| compound | space group | system | functional | net spin moment [μB per atom] | experiment |
|---|---|---|---|---|---|
| TiVO4 | Cmmm | +2% biaxial strain in the (001) plane | GGA-PBE | 0.17 | - |
| NdAlGe | I41md | +2.4% biaxial strain in the (001) plane | WC | 1.17 | unstrained NdAlGe (tetragonal LaPtSi type, I41md): saturation moment per atom = 0.9367 μB (1.8 K, high-field magnetisation) |
| barium europium oxide BaEu₃O₄ | Pm-3m | - | GGA-PBE | 2.62 | - |
| L10 NiFe | - | uniaxial [001] strain of -1.5% | GGA-PBEsol | 1.64 | unstrained Fe0.5Ni0.5 (alloy, Fm-3m): saturation moment per atom = 1.65 μB (magnetisation) |
| platinum chromium oxide PtCrO₂ | C2/m | uniaxial [001] strain of +3.6% | DFT-LDA | 0.00 | - |
| PdCo₃ intermetallic | Fm-3m | - | GGA-PBE | 1.41 | - |
| CsMnAsO₄ | Pnma | - | PBE+U | 0.00 | - |
| cesium rubidium cobalt fluoride CsRb₂CoF₆ | P-1 | - | PBE+U | 0.40 | - |
| manganese telluride (MnTe) | Cmcm | uniaxial [010] strain of -1.2% | GGA-PBEsol | 0.00 | - |
| SnCrO₂F₂ | C2/c | - | r²SCAN | 0.00 | - |
| chromium manganese zinc carbide Cr₃Mn₃Zn₂C₂ | P-4m2 | - | revPBE | 1.22 | - |
| C14 ScFe2 | P63/mmc | +2% biaxial strain in the (0001) plane, other dimensions held | GGA-PBEsol | 0.88 | unstrained ScFe2 (P63/mmc): net moment = 0.967 μB/atom (at 4.2 K, by magnetometry) |
| lithium manganese oxide Li₂Mn₃O₆ | P-1 | - | r²SCAN | 0.00 | - |
| cobalt titanium tungsten oxide Co₂TiWO₈ | Amm2 | lattice parameters set to Co₂ZrWO₈ values | GGA-PBEsol | 0.66 | - |
| K2NiF4-type Sr₂CrO₄ | - | - | GGA-PBE | 0.29 | - |
| calcium cobalt rhenium oxide Ca₂CoReO₆ | I4/m | - | GGA-PBE | 0.20 | - |